NaCaLuF6 (P3) by HSE06 -> computed direct band gap 9.812 eV
TiSnPtS6 (P3m1), +0.8% biaxial strain in the (0001) plane by HSE06 -> computed direct band gap 1.119 eV
monoclinic Ag2Ba2Te2Se (No. 12) by PBEsol -> computed direct band gap 1.168 eV
Mo3WO12 (Cm) by SCAN+rVV10 -> computed direct band gap 2.010 eV
cotunnite-type stannous chloride (No. 62) by HSE12s -> computed direct band gap 3.435 eV; vs experimental value: band gap = 3.9 eV (300 K, diffuse reflectance)
tetragonal SnI4 (tin(IV) iodide) (No. 121) by HSE06+D3 -> computed direct band gap 3.034 eV; vs experimental value: SnI4 (Pa-3): optical gap = 2.6 eV (film, UV-vis absorption)
monoclinic C5H8N4O4 (No. 9), P = 4 GPa by MGGAC -> computed direct band gap 3.983 eV
monoclinic CsSb (cesium monoantimonide) (No. 14) by HSE06@PBE -> computed direct band gap 1.105 eV; vs experimental value: CsSb (P212121): band gap = 0.8 eV
tetragonal ZnWO4 (zinc tungstate) (No. 88) by r2SCAN -> computed direct band gap 2.528 eV
triclinic C46H44N6Se2 (No. 2) by DD-RSH-CAM -> computed direct band gap 1.857 eV
hexagonal MoSe2 (molybdenum diselenide) (No. 187), P = 4 GPa by SOGGA11 -> computed direct band gap 1.614 eV; vs experimental value: MoSe2 (P63/mmc) at ambient pressure: smallest direct gap = 1.55 eV (single crystal, 300 K, A exciton transition energy, exciton binding not added, piezoreflectance)
trigonal SnSi5Ge6 (No. 156) by HSE06 -> computed direct band gap 0.152 eV
orthorhombic ordered Mg0.4Zn0.6S0.4Se0.6 (No. 44), +1% equibiaxial strain in (010) by HSE06 -> computed direct band gap 2.868 eV, mh* (harmonic average over directions) 0.503 m_0, E_strained − E_unstrained 1.594 meV/atom, average in-plane stress (σxx + σyy)/2 (tensile > 0) 1.105 GPa
InAlP2 (P-4m2), at 2 GPa by PBE0@PBE -> computed direct band gap 3.148 eV; vs experimental value: Al0.5In0.5P (alloy, F-43m): smallest direct gap = 2.69 eV (film, 5 K)
Hg2SiTe4 (I-42m) by HSE06 -> computed direct band gap 1.436 eV, Voigt–Reuss–Hill shear modulus 13.68 GPa, Hill-averaged Young's modulus 34.69 GPa, stiffness matrix element C11 39.40 GPa, stiffness matrix element C12 13.43 GPa, stiffness matrix element C13 20.97 GPa
scheelite-type rubidium perrhenate by PBEsol0 -> computed direct band gap 6.443 eV